Calculations on Ra2Pa2O7 in Cmcm with DFT-HSE06 yield a computed smallest direct band-gap energy Eg,dir of 4.37 eV.

With DFT-HSE06, we obtain for LiCaCuZrF8 in I-4 a computed smallest direct band-gap energy Eg,dir of 3.94 eV and a mass density of 3.97 g cm⁻³.

Calculations on rhombohedral BiSiS3 in R-3, no. 148 with DFT-HSE06 yield a computed smallest direct band-gap energy Eg,dir of 1.79 eV.

Calculations on orthorhombic KAlAs4 in Pnma, no. 62 with DFT-HSE06 yield a computed smallest direct band-gap energy Eg,dir of 0.80 eV, a computed band gap in the presence of spin-orbit coupling of 0.78 eV and a mass density of 3.89 g cm⁻³.

Calculations on monoclinic GdSb8(BF3)2(BF4)5F38 in Cm, no. 8 with DFT-HSE06 yield a computed smallest direct band-gap energy Eg,dir of 6.24 eV.

Calculations on monoclinic NbSbO4 in Cc, no. 9 with DFT-HSE06 yield a computed smallest direct band-gap energy Eg,dir of 3.73 eV and a computed band gap in the presence of spin-orbit coupling of 3.65 eV. In the lab, NbSbO4 (Pna21) shows a band gap of 3.12 eV (powder).

With DFT-HSE06, we obtain for rhombohedral AlCrF6 in R-3, no. 148 a computed smallest direct band-gap energy Eg,dir of 5.63 eV.

Calculations on orthorhombic CuTaO3 in Pnma, no. 62 with r2SCANh yield a computed smallest direct band-gap energy Eg,dir of 1.82 eV, a mass density of 8.72 g cm⁻³ and a formation energy with respect to competing phases of 96 meV atom⁻¹. Experiment gives CuTaO3 (R-3c) a band gap of 2.23 eV (powder, diffuse reflectance).

With DFT-HSE06, we obtain for monoclinic Li2BeO2 in P21/c, no. 14 a computed smallest direct band-gap energy Eg,dir of 7.56 eV.

Calculations on Zn5Re2N8 in P-4 with DFT-HSE06 yield a computed smallest direct band-gap energy Eg,dir of 2.46 eV and a mass density of 6.93 g cm⁻³.

With DFT-HSE06, we obtain for Li6Mg6In6Te17Se in P1 a computed smallest direct band-gap energy Eg,dir of 2.25 eV and a computed band gap in the presence of spin-orbit coupling of 2.01 eV.

Calculations on rhombohedral ordered Ga0.5Al0.5F3 in R-3, no. 148 with DFT-HSE06 yield a computed smallest direct band-gap energy Eg,dir of 8.93 eV.

Calculations on Ca2Sn in Pnma with DFT-HSE06 yield a computed smallest direct band-gap energy Eg,dir of 0.39 eV and a computed band gap in the presence of spin-orbit coupling of 0.37 eV. As measured, Ca2Sn (Pnma) has a band gap of 0.9 eV (PbCl2 type) and a band gap of 0.9 eV (298 K).

Calculations on orthorhombic Cs2SrBr4 in Cmce, no. 64 with DFT-HSE06 yield a computed smallest direct band-gap energy Eg,dir of 5.48 eV.

Calculations on monoclinic BaAlGeN3 in Cc, no. 9 with DFT-HSE06 yield a computed smallest direct band-gap energy Eg,dir of 4.18 eV, a computed band gap in the presence of spin-orbit coupling of 4.18 eV, a mass density of 5.68 g cm⁻³ and a formation energy with respect to competing phases of 19 meV atom⁻¹.

Calculations on orthorhombic BaInI3 in Pnma, no. 62 with DFT-HSE06 yield a computed smallest direct band-gap energy Eg,dir of 3.02 eV.

With DFT-HSE06, we obtain for orthorhombic La2Ti2O7 (lanthanum dititanate) in Cmc21, no. 36 a computed smallest direct band-gap energy Eg,dir of 4.71 eV, a computed band gap in the presence of spin-orbit coupling of 4.54 eV, a mass density of 5.80 g cm⁻³ and a formation energy with respect to competing phases of 8 meV atom⁻¹. As measured, La2Ti2O7 (P21) has an optical gap of 4.05 eV (from a Tauc plot, at an unstated temperature, by diffuse reflectance, on a powder), an optical gap of 4.0 eV and a density of 5.6 g/cm³.

Calculations on cubic HfNiGe in F-43m, no. 216 with DFT-HSE06 yield a computed smallest direct band-gap energy Eg,dir of 1.70 eV and a computed band gap in the presence of spin-orbit coupling of 0.66 eV.

With DFT-HSE06, we obtain for tetragonal AgCu3I4 in I-42m, no. 121 a computed smallest direct band-gap energy Eg,dir of 2.52 eV.

Calculations on monoclinic WO3 (tungstic oxide) in P21/c, no. 14 with DFT-HSE06 yield a computed smallest direct band-gap energy Eg,dir of 3.11 eV and a computed band gap in the presence of spin-orbit coupling of 3.09 eV. Experimentally, WO3 (monoclinic, P21/c) has a band gap of 2.8 eV. Experimentally, WO3 (phase not stated) has a band gap of 2.7 eV (indirect, approximate).

With DFT-HSE06, we obtain for cubic BN (boron nitride) in F-43m, no. 216 a computed smallest direct band-gap energy Eg,dir of 10.65 eV, a mass density of 3.54 g cm⁻³ and a formation energy with respect to competing phases of 41 meV atom⁻¹. Experimentally, BN (F-43m) has a density of 3.49 g/cm³ (cubic (c-BN)). Experimentally, BN (hexagonal (layered), P63/mmc) has a smallest direct gap of 6.42 eV (film, 300 K, photocurrent excitation spectroscopy).

With DFT-HSE06, we obtain for orthorhombic CsSrTaO4 in Pnma, no. 62 a computed smallest direct band-gap energy Eg,dir of 5.38 eV.

Calculations on tetragonal Cd2SbI in I-42d, no. 122 with DFT-HSE06 yield a computed smallest direct band-gap energy Eg,dir of 1.51 eV and a computed band gap in the presence of spin-orbit coupling of 1.27 eV.

Calculations on orthorhombic BeNiF6 in Pbca, no. 61 with DFT-HSE06 yield a computed smallest direct band-gap energy Eg,dir of 3.85 eV.